{"formula": "K2InBiI4Br2", "sg": "P1", "xc": "PET-OMat-S (machine-learned potential)", "volume [Å³ per atom]": 46.2}
{"formula": "ordered GaP0.6Sb0.4", "sg": "R3m", "case": "under uniaxial strain of +1.6% in the [11-20] direction, other dimensions fixed", "xc": "r2SCAN", "remark": "without LO-TO splitting", "ω_max(Γ) [cm^-1]": 360}
{"formula": "Cs2K2ZnP2", "sg": "R-3m", "xc": "r2SCAN+rVV10", "theoretical lowest direct band-gap energy E_dir [eV]": 1.478}
{"formula": "CuCNTe", "sg": "P63mc", "xc": "PBEsol", "E_f [eV/atom]": 0.42}
{"formula": "Sr2MgN6C6O6", "sg": "R-3", "xc": "r2SCAN", "ε(0)": 8.2}
{"formula": "In2Ga5P3As4", "sg": "R3m", "xc": "AK13", "harmonic mean of the directional hole effective masses [mₑ]": 0.214}
{"formula": "AgBS2", "sg": "I-42d", "xc": "PBEsol on HSE06 bands with spin–orbit coupling", "directionally averaged electron mobility at room temperature [cm²/Vs]": 259.6, "μe,ab (300 K) [cm²/Vs]": 242.2, "300 K electron mobility along the crystallographic c-axis [cm²/Vs]": 294.3, "directionally averaged hole mobility at room temperature [cm²/Vs]": 30.48, "hole mobility perpendicular to the c axis at room temperature [cm²/Vs]": 35.13, "μh (∥ c, 300 K) [cm²/Vs]": 21.17}
{"formula": "ordered In0.4Ga0.4Al0.2P", "sg": "Imm2", "xc": "LDA", "electron effective mass m* [mₑ]": 0.11}
{"formula": "Ti2MoRu", "sg": "Fm-3m", "xc": "PET-OMAD-S (machine-learned potential)", "remark": "without LO-TO splitting", "ω_max(Γ) [cm^-1]": 256}
{"formula": "Sc3HfTa2P6", "sg": "C2/m", "case": "using the Sc3HfZr2P6 cell parameters", "xc": "r2SCAN", "density of electronic states g(E) within roughly 0.4 eV on either side of the Fermi level [states/eV per atom]": 0.389}
{"formula": "ZrAuGa", "sg": "F-43m", "case": "-0.75% uniaxial strain parallel to [001]", "xc": "DD-PBE0", "theoretical bandgap energy [eV]": 0.75}
{"formula": "RbGaH4", "sg": "F-43m", "case": "-0.5% biaxial strain in the (111) plane", "xc": "PBEsol", "remark": "without LO-TO splitting", "ω_max(Γ) [cm^-1]": 1793}
{"formula": "ordered Cs0.5K0.5SbO2", "sg": "C2", "xc": "r2SCAN", "frequency of the lowest Γ-point optical mode (negative values denote imaginary frequencies) [cm^-1]": 56.05, "ε∞ (isotropic average)": 3.299, "zero-frequency electronic refractive index (directional average)": 1.816}
{"formula": "ZrSi", "sg": "Pm-3m", "xc": "LAK", "density of electronic states g(E) within roughly 0.2 eV on either side of the Fermi level [states/eV per atom]": 1.355, "avg. Fermi velocity vF [10⁵ m/s]": 3.287}
{"formula": "γ-InSe", "sg": "R3m", "case": "sheared by +2.25% between the [1-100] and [11-20] axes", "experiment": "unstrained InSe (rhombohedral, R3m): band gap 1.32 eV (indirect)", "xc": "GW (G₀W₀@r2SCAN)", "theoretical bandgap energy [eV]": 1.43}
{"formula": "CsCdAs", "sg": "P4/nmm", "xc": "HSE06", "E_f [eV/atom]": -0.49}
{"formula": "LaGa6AlN8", "sg": "P-42m", "xc": "PBEsol", "bulk modulus [GPa]": 167}
{"formula": "ordered PbSnS1.5Se0.5", "sg": "R-3m", "case": "-1.5% uniaxial strain parallel to [0001]", "xc": "r2SCAN+rVV10", "volume [Å³ per atom]": 25.7}
{"formula": "Ti3STe5", "sg": "P3m1", "xc": "vdW-DF", "E_f [eV/atom]": -0.86}
{"formula": "TaN", "sg": "Pm-3m", "experiment": "TaN (P6/mmm): volume 11.31 Å³/atom (diffraction)", "xc": "optPBE-vdW", "volume [Å³ per atom]": 12.9}
{"formula": "AgAuS", "sg": "P21/m", "xc": "rVV10", "volume [Å³ per atom]": 23.3}
{"formula": "CaCdO2", "sg": "P3121", "xc": "PBEsol0+SOC", "frequency of the lowest Γ-point optical mode (negative values denote imaginary frequencies) [cm^-1]": 49.55}
{"formula": "Cd4SnTe5", "sg": "R-3m", "xc": "MACE-MPA-0 (machine-learned potential)", "C44 [GPa]": 18.73, "νH": 0.320, "longitudinal wave velocity of the polycrystalline aggregate [km s⁻¹]": 3.142, "transverse sound velocity vt of the polycrystalline aggregate [km s⁻¹]": 1.616, "Debye temperature derived from elastic moduli [K]": 174.1}
{"formula": "TaTiSi2As2", "sg": "P4mm", "xc": "MS-PBEl", "E_f [eV/atom]": -0.57}
{"formula": "RhAlF6", "sg": "R-3", "xc": "SCAN+rVV10", "remark": "doubtful: it includes the strain energy of another functional's geometry", "E_f [eV/atom]": -2.88}
{"formula": "ordered In0.25Ga0.75P", "sg": "P3m1", "case": "-3.6% biaxial strain parallel to (10-10)", "xc": "GFN1-xTB (tight binding)", "volume [Å³ per atom]": 22.1}
{"formula": "BaCa4Cd", "sg": "P4/mmm", "case": "-1.5% biaxial strain parallel to (001)", "xc": "AM05", "volume [Å³ per atom]": 37.0}
{"formula": "VMo2N3", "sg": "R32", "xc": "vdW-DF-cx", "remark": "doubtful: it includes the strain energy of another functional's geometry", "MoN–VN mixing energy (P-6m2 endmembers as reference) [meV atom⁻¹]": -24.19}
{"formula": "LaAgTe2", "sg": "P212121", "xc": "MACE-MPA-0+D3(BJ) (machine-learned potential)", "arithmetic mean of the Voigt and Reuss shear moduli [GPa]": 18.98, "isotropic Young's modulus in the Voigt–Reuss–Hill (VRH) scheme [GPa]": 48.83, "ω_max(Γ) of the simulation cell [cm^-1]": 167.1, "νH": 0.286, "longitudinal wave velocity of the polycrystalline aggregate [km s⁻¹]": 3.088, "transverse sound velocity vt of the polycrystalline aggregate [km s⁻¹]": 1.689}
{"formula": "Mo2PtCu", "sg": "Pmm2", "xc": "optPBE-vdW", "density of electronic states g(E) within roughly 0.2 eV on either side of the Fermi level [states/eV per atom]": 0.621, "avg. Fermi velocity vF [10⁵ m/s]": 3.784}
{"formula": "KZn2AlS4", "sg": "I-42m", "xc": "r2SCAN", "remark": "doubtful", "harmonic mean of the directional hole effective masses [mₑ]": 1.873}
{"formula": "BaSn2F6", "sg": "Immm", "xc": "r2SCAN", "remark": "doubtful", "harmonic mean of the directional hole effective masses [mₑ]": 1.877}